Compound & Symmetry & Case & Theory & Remark & Result & measured \\
\hline
Sn2CO2 & - & two-dimensional structure, +3% in-plane biaxial strain & DFT-r2SCAN & - & electron affinity χ 5.92 eV & - \\
TaW2 & Fmmm, no. 69 & +1.5% axial strain along [010] at fixed cross-section & DFT-PBE & - & calculated band gap 0.00 eV & - \\
MoSSe & P-3m1, no. 164 & - & DFT-HSE06 & - & calculated band gap 1.12 eV & MoSSe (Janus 1H monolayer, P3m1): optical gap 1.75 eV (monolayer, 77 K, photoluminescence) \\
NdS & Fm-3m & - & DFT-r2SCAN & - & net magnetization 1.78 μB/atom & - \\
Lu6ZnInC2 & P4/mmm, no. 123 & - & DFT-PBEsol & - & ΔEf -0.47 eV per atom & - \\
InAuO & Cmme, no. 67 & - & MACE-MPA-0 (machine-learned potential) & without LO-TO splitting & maximum zone-center phonon frequency (no LO-TO splitting) 543 1/cm & - \\
spinel CdAl2S4 & Fd-3m & - & DFT-PBEsol & - & average volume per atom 19.3 Å³/atom & CdAl2S4 (I-4): volume 22.82 Å³/atom (diffraction) \\
CsSc3Au2Te6 & C2/m, no. 12 & - & DFT (LDA) & - & calculated band gap 0.00 eV & - \\
YAlO3 & R-3c & -1.2% uniaxial strain along [0001] & HSE06@PBE & - & calculated minimum direct band gap 7.052 eV & - \\
SnPtS2Te2 & P2/m & - & DFT (LDA) & - & calculated band gap 0.00 eV & - \\
BiTiO3 & Pm-3m, no. 221 & pressurized to 4 GPa & DFT-r2SCAN & - & N(E) within ~0.2 eV of EF 0.451 states/eV per atom & - \\
LiBSiSe4 & I-4 & - & SevenNet-l3i5 (machine-learned potential) & - & ΔEf -0.52 eV per atom & - \\
TaNb4N5 & R-3m, no. 166 & - & PET-OMat-S (machine-learned potential) & without LO-TO splitting & maximum zone-center phonon frequency (no LO-TO splitting) 520 1/cm & - \\
HfTiS4 & Cmmm & +1.5% biaxial strain in the (001) plane & DFT-PBE & doubtful: the gap is so narrow that the bands may be crossed or inverted & calculated band gap 0.05 eV & - \\
Sc2AlGaO6 & Cm, no. 8 & at the lattice parameters of In2AlGaO6 & DFT-PBEsol & doubtful & hole effective mass (harmonic mean over directions) 2.528 m_e & - \\
SiP & - & two-dimensional structure, at the lattice parameters of GeP & r2SCAN+D3(BJ) & - & electron affinity χ 4.05 eV & - \\
CaMg2Bi2 & P-3m1, no. 164 & under uniaxial strain of -3% in the [11-20] direction & SevenNet-0 (machine-learned potential) & - & lowest q = 0 optical phonon frequency ν_opt (minus sign if imaginary) 50.90 1/cm & - \\
GeSi5N8 & R-3m, no. 166 & pressurized to 6 GPa & PBE+D3(BJ) & - & calculated band gap 2.48 eV & - \\
ScAlGaN3 & C2/c, no. 15 & - & PET-MAD-S 1.6 (machine-learned potential) & - & isotropic shear modulus μ (Hill approximation) 157.0 GPa; modulus of elasticity (Hill average) 383.5 GPa & - \\
SrBaTi2O6 & Fm-3m, no. 225 & - & PW91 & - & average volume per atom 12.6 Å³/atom & - \\
V2S5 & P2/m, no. 10 & pressurized to 1.5 GPa & DFT (LDA) & - & net magnetization 0.10 μB/atom & - \\
In3GaN4 & P3m1 & +0.5% biaxial strain in the (0001) plane & PET-OMat-S (machine-learned potential) & - & E(ε) − E(0) 0.574 meV per atom; mean in-plane stress σ∥ (positive = tensile) 1.218 GPa & - \\
Mn2SSe & P-6m2 & +2% uniaxial strain along [1-100], other dimensions held & SevenNet-l3i5 (machine-learned potential) & doubtful: it relaxed to a cell whose proportions differ from the given one's by over 8% & E(ε) − E(0) 2.759 meV per atom; uniaxial stress (+ tensile, − compressive) 2.469 GPa & - \\
In8P3As2Sb3 & Pm & - & DFT-PBEsol & - & shortest center-to-vertex distance in the In coordination polyhedron 2.538 Å; maximum first-shell In–neighbour separation r_max 2.816 Å & - \\
Ir2GaPb & P-6m2, no. 187 & - & DFT-r2SCAN & doubtful: it includes the strain energy of another functional's geometry & ΔEf -0.01 eV per atom & - \\
RuO4 & C2/c, no. 15 & -1.5% (100) biaxial strain & PET-MAD-S 1.6+D3(BJ) (machine-learned potential) & - & average volume per atom 14.9 Å³/atom & - \\
Lu2ScMg9 & P-3m1, no. 164 & at the lattice parameters of Lu2ScTl9 & DFT-PBE & - & mean NN distance 3.322 Å; ⟨d⟩ from the Mg site to its 12 NNs 3.348 Å & - \\
LuIn2Ga & P4/mmm, no. 123 & - & LDA (VWN) & - & N(E) within ~0.2 eV of EF 0.397 states/eV per atom; avg. Fermi velocity vF 7.454 10⁵ m/s & - \\
GeSb2S4 & - & two-dimensional structure & HSE06@PBE & - & calculated minimum direct band gap 0.819 eV & - \\
BaSr2Mn10O17 & R-3m, no. 166 & - & DFT-r2SCAN & - & maximum local spin moment 4.320 Bohr magnetons & - \\
hexagonal WSi2 & - & +1.5% (10-10) biaxial strain & B3LYP & - & calculated minimum direct band gap 1.481 eV & - \\
TiMoN2 & P-6m2 & - & DFT-PBEsol & - & average volume per atom 9.7 Å³/atom & - \\